Simulation summary

BaZnGa in Pmma by DFT-r2SCAN => mean atomic volume 28.7 Å³ per atom
C14 YMg2 in P63/mmc by DFT-r2SCAN => mean atomic volume 26.1 Å³ per atom [measured: volume = 25.47 Å³/atom (diffraction)]
LiLaTiO₄ in I4̄ by DFT-r2SCAN => mean atomic volume 13.3 Å³ per atom [measured: LiLaTiO4 (P4/nmm): volume = 12.28 Å³/atom (diffraction)]
KBaNbS4 in I-4 by r2SCANh => mean atomic volume 30.8 Å³ per atom